First-principles data

1. Tl2TeCl6 [Fm-3m], +2% uniaxial strain along [001]: DFT-LDA mean atomic volume 25.9 Å³/atom; vs measured: unstrained Tl2TeCl6 (Fm-3m): volume 28.68 Å³/atom (diffraction)
2. GeSc$_2$Te$_4$ [R-3m]: rVV10 mean atomic volume 30.1 Å³/atom
3. Ge$_2$SnN$_4$ [R3m]: PET-OMat-S (machine-learned potential) mean atomic volume 11.4 Å³/atom
4. VTaN$_2$ [P3m1]: GGA-PBEsol mean atomic volume 11.2 Å³/atom
5. TiMg$_2$GeO$_6$ [R3], under biaxial strain of -1.6% in the (0001) plane: GGA-PBE mean atomic volume 10.1 Å³/atom
6. Ta$_2$AsP [Imm2]: rev-vdW-DF2 mean atomic volume 16.6 Å³/atom
7. CaCO3 [Pnma], -0.8% biaxial strain in the (001) plane: r²SCAN mean atomic volume 12.4 Å³/atom; vs measured: unstrained CaCO3 (Pnma): volume 12.52 Å³/atom (diffraction)
8. Pd4GeSi [P-6m2], at 2.5 GPa: PET-MAD-S 1.6 (machine-learned potential) mean atomic volume 14.3 Å³/atom
9. Zr$_2$HfCN$_2$ [I4mm], under biaxial strain of +0.8% in the (001) plane: GGA-PBE mean atomic volume 12.5 Å³/atom
10. GeBi$_2$Se$_2$Te$_2$ [Imm2]: GGA-PBE mean atomic volume 32.8 Å³/atom
11. AuAgCd6 [R-3m]: PET-OMat-S (machine-learned potential) mean atomic volume 20.6 Å³/atom
12. SiO$_2$ [I4$_1$/amd], -1.6% axial strain in the [100] direction: GGA-PBE mean atomic volume 8.8 Å³/atom; vs measured: unstrained SiO2 (P3221): volume 12.58 Å³/atom (298 K, diffraction)
13. SnPb [F222], under biaxial strain of +0.5% in the (100) plane: GGA-PBEsol mean atomic volume 29.3 Å³/atom
14. Si$_2$GeSn [P-4m2], under biaxial strain of -1% in the (110) plane: GGA-PBEsol mean atomic volume 23.8 Å³/atom
15. AlIn$_2$Sb$_3$ [I-4m2], under biaxial strain of +0.5% in the (001) plane: r²SCAN mean atomic volume 33.4 Å³/atom
16. NbAlO$_4$ [Pnc2]: r²SCAN mean atomic volume 10.1 Å³/atom
17. Fe$_3$MnLa$_4$Si$_4$ [P-4m2]: GGA-PBEsol mean atomic volume 19.3 Å³/atom
18. KNO3 [R3m], +3% uniaxial strain along [1-100]: DFT-LDA (remark: doubtful: it relaxed to a cell whose proportions differ from the given one's by over 8%) mean atomic volume 13.2 Å³/atom; vs measured: unstrained KNO3 (R3m): volume 15.53 Å³/atom (298 K, diffraction)
19. HfTi2VS8 [P2/m]: SevenNet-0 (machine-learned potential) mean atomic volume 19.5 Å³/atom
20. TaEr [P-6m2]: GGA-PBEsol mean atomic volume 21.1 Å³/atom
21. CdZnTe2 [P3m1]: WC mean atomic volume 31.1 Å³/atom
22. GeHf$_2$N$_4$ [I-42d]: PET-MAD-S 1.6 (machine-learned potential) mean atomic volume 12.6 Å³/atom
23. In5Te3S2 [I4/mmm], -1.5% uniaxial strain along [100]: GGA-PBEsol mean atomic volume 26.5 Å³/atom
24. double perovskite ReSr$_2$LiO$_6$ [Fm-3m]: PET-OMAD-S (machine-learned potential) mean atomic volume 11.9 Å³/atom